Computed values

With HSE06, we obtain for As4GeMg2Si (space group I-4) a calculated band gap Eg of 1.86 eV.
With PBEsol, we obtain for Zr4TiGa (space group P4/mmm) a lowest Γ-point phonon frequency excluding acoustic modes (imaginary reported as negative) of 61.80 cm⁻¹, a basal-plane ρe-ph at room temperature of 53.11 μΩ-cm, a 300 K lattice-scattering resistivity along c of 125.3 μΩ-cm, an electron-phonon coupling parameter of 1.125 and a mean free path of electrons at room temperature of 1.861 nm.
With r2SCAN, we obtain for BiPb2SbSe5 (space group Cm) (remark: without LO-TO splitting) a highest phonon wavenumber at q = 0 (without LO–TO splitting) of 198 cm⁻¹.
With SCAN+rVV10, we obtain for BiSCl (space group P21/m) an atomic volume of 28.2 Å³/atom. When BiSCl (Pnma) is measured, the volume is 25.33 Å³/atom (diffraction).
With PBEsol, we obtain for In3P2Sb (space group Cm) a modulus of rigidity (Hill average) of 26.31 GPa, a Hill-averaged Young's modulus of 68.20 GPa, a highest Γ-point phonon frequency of the simulation cell of 317.0 cm⁻¹, a Hill-averaged Poisson ratio of 0.296, a Vickers hardness (empirical model) of 3.974 GPa and a longitudinal wave velocity of the polycrystalline aggregate of 4.189 km/s.
With PBEsol+SOC, we obtain for Mn3Mo (space group Immm) (-1.6% biaxial strain in the (001) plane) a magnetization M of 0.79 μB per atom.
With PBEsol, we obtain for As2Ga3InP2 (space group P3m1) a lowest Γ-point phonon frequency excluding acoustic modes (imaginary reported as negative) of 45.81 cm⁻¹.
With MACE-MPA-0+D3(BJ) (machine-learned potential), we obtain for PtS4Se2Zr2 (space group P3m1) a formation energy per atom of -1.17 eV/atom.
Calculations on ZrAu3 (space group P63/mmc) with EAM (force field) yield an atomic volume of 19.2 Å³/atom.
Calculations on CHf2N2Zr (space group I4/mmm) with SCAN yield an electronic density of states near the Fermi level (within about 0.2 eV) of 0.224 states/eV per atom.
Calculations on HI2K (space group P63/mmc) with PBEsol yield a hole conductivity effective mass (directional harmonic mean) of 1.049 mₑ, a modulus of rigidity (Hill average) of 1.31 GPa, a Hill-averaged Young's modulus of 3.74 GPa, an elastic modulus C11 of 8.46 GPa, an elastic modulus C12 of 6.23 GPa and an elastic modulus C13 of 7.75 GPa.
With r2SCAN, we obtain for trigonal barium silicide (space group P-3m1) (under an applied pressure of 4 GPa) an atomic volume of 23.9 Å³/atom. Experimentally, BaSi2 (P-3m1) at ambient pressure has a volume of 25.20 Å³/atom (diffraction).
Calculations on Al2BeSeTe3 (space group P1) (+3% [100] uniaxial strain) with PBEsol yield a lowest Γ-point phonon frequency excluding acoustic modes (imaginary reported as negative) of 72.36 cm⁻¹, a mean high-frequency relative permittivity of 7.950 and a static refractive index n(0) averaged over directions of 2.820.
With PBEsol, we obtain for Li2MgCdBiSb (space group Pmm2) a formation energy per atom of -0.40 eV/atom.
Calculations on magnesium polonide (MgPo) (space group F-43m) with DD-RSH-CAM yield a calculated band gap Eg of 2.07 eV.
With rVV10, we obtain for GaIn3SSe3 (space group R3m) an atomic volume of 28.5 Å³/atom.